First-principles data

Formula, Space group, Method, Result, measured
chromium diiodide (CrI2), C2/m, "PBEsol+DMFT at 600 K, paramagnetic", largest equal-time local moment ⟨m_z²⟩^(1/2) from dynamical mean-field theory (DMFT) 4.14 μB; largest long-lived local moment of the paramagnet along a single axis from dynamical mean-field theory 4.1 μB; DMFT band gap in the paramagnetic phase 0.9 eV, -
K2Cr3SbO8, P-1, r2SCAN+U, "largest local moment 2.45 μB; μ_0M_s 0.00 T; lowest energy among non-FM spin configurations, referenced to FM -6 meV per magnetic atom", -
radium strontium hafnium oxide (RaSrHf2O6), Cmmm, DFT (r2SCAN), mean atomic volume 14.4 A^3/atom, -
sodium selenide (Na2Se), Pnma, r2SCAN+rVV10, mass per unit volume 2.95 g cm⁻³; energy relative to competing phases 23 meV atom⁻¹; crystal binding energy relative to isolated atoms 2.89 eV/atom, "Na2Se (Fm-3m): density 2.625 g/cm³ (283 K), cohesive energy 2.72 eV per atom (heats of formation)"
sodium platinum hydride (Na2PtH4), I4/mmm, G₀W₀@r2SCAN, computed smallest vertical QP gap minus fundamental QP gap (G₀W₀ without e–h interaction) 0.02 eV, -
tetrafluorophosphorane (PHF4), Cmcm, r2SCAN+D4, formation energy per atom -2.27 eV/atom, -
barium iron oxide (Ba2Fe6O11), R3, PBE+U, mean atomic volume 14.7 A^3/atom, Ba2Fe6O11 (Pnnm): volume 13.97 Å³/atom (diffraction)
DyMg5, P21/m, DFT-PBE, shear modulus 15 GPa; Young's modulus (Y) 41 GPa, -
potassium calcium indium bromide (KCa2InBr6), Amm2, hybrid DFT (HSE06), computed smallest valence-to-conduction band separation at the same k-point 4.41 eV, -
K2FeInO4, I-4, r2SCAN+rVV10, formation energy per atom -1.75 eV/atom, -
manganese nickel silicide (Mn3NiSi4), R3, DFT (r2SCAN), mass per unit volume 6.09 g cm⁻³; energy relative to competing phases 36 meV atom⁻¹; crystal binding energy relative to isolated atoms 4.46 eV/atom; electronic density of states at the Fermi level N(EF) 0.54 per eV per atom, -
Zn3SiSb2Te2, P-4m2, hybrid DFT (HSE06), computed smallest valence-to-conduction band separation at the same k-point 0.78 eV, -